First-principles data

[PET-OMat-S (machine-learned potential)] rutile vanadium dioxide (space group P4_2/mnm), uniaxial strain ε = +1% along [110]: average volume per atom = 10 Å3/atom [lab value: unstrained VO2 (P42/mnm): volume = 9.77 Å³/atom (diffraction)]
[HSEsol] Y2Hf2RuIr3 (space group I4mm): average volume per atom = 18 Å3/atom
[r2SCAN meta-GGA] MoPbO4 (space group P213): average volume per atom = 17 Å3/atom [lab value: MoPbO4 (I41/a): volume = 14.90 Å³/atom (diffraction)]
[GGA-PBEsol] AgHg2InS4 (space group I-42m): average volume per atom = 25 Å3/atom
[HSE06 hybrid DFT] Cr3MnSn2 (space group P4mm): average volume per atom = 14 Å3/atom
[rev-vdW-DF2] Cs2LiAlCl6 (space group Fm-3m), at 1 GPa: average volume per atom = 25 Å3/atom
[MS-PBEl] chalcopyrite AgAlSe2 (space group I-42d): average volume per atom = 25 Å3/atom [lab value: volume = 23.83 Å³/atom (diffraction)]
[GGA-PBEsol] BaSb (space group C2/m): average volume per atom = 38 Å3/atom
[PBEsol+D3(BJ)] SrBeAsH (space group P3m1): average volume per atom = 15 Å3/atom
[PET-OMAD-S (machine-learned potential)] In2BiAs (space group I-42d): average volume per atom = 33 Å3/atom
[MACE-MPA-0+D3(BJ) (machine-learned potential)] arsenic sulfoiodide (space group C2/m): average volume per atom = 28 Å3/atom
[optB88-vdW] LaTaNbIr2 (space group F222): average volume per atom = 22 Å3/atom
[PET-OMat-S (machine-learned potential)] Sc4HfTiIn6 (space group I4/mmm), +0.75% (001) biaxial strain: average volume per atom = 22 Å3/atom
[r2SCAN meta-GGA] Y10BC (space group C2/m): average volume per atom = 29 Å3/atom
[HSE12] cesium hexafluoroosmate(V) (space group R-3m): average volume per atom = 20 Å3/atom
[WC] Ag4Al (space group Immm), at a pressure of 5 GPa: average volume per atom = 16 Å3/atom
[Tersoff (force field)] GeSi5 (space group Imm2), at a pressure of 4 GPa: average volume per atom = 20 Å3/atom
[GGA-PBEsol] KLiGeF6 (space group P312): average volume per atom = 15 Å3/atom
[HSEsol] La3As2Bi (space group P-3m1): average volume per atom = 31 Å3/atom
[GGA-PBEsol] BaNiIn (space group P63/mmc): average volume per atom = 27 Å3/atom
[vdW-DF2] LaY2LuO6 (space group P3m1), -1% (0001) biaxial strain (remark: doubtful: the cell isn't fully relaxed): average volume per atom = 15 Å3/atom
[PET-OMat-S (machine-learned potential)] RuIr (space group P-6m2): average volume per atom = 14 Å3/atom
[GGA-PBEsol] SrLa2S2F4 (space group I4/mmm), -0.5% (001) biaxial strain: average volume per atom = 17 Å3/atom
[GGA-PBEsol] Sc4SiSe3 (space group I4/mmm), uniaxial strain ε = +2% along [100]: average volume per atom = 20 Å3/atom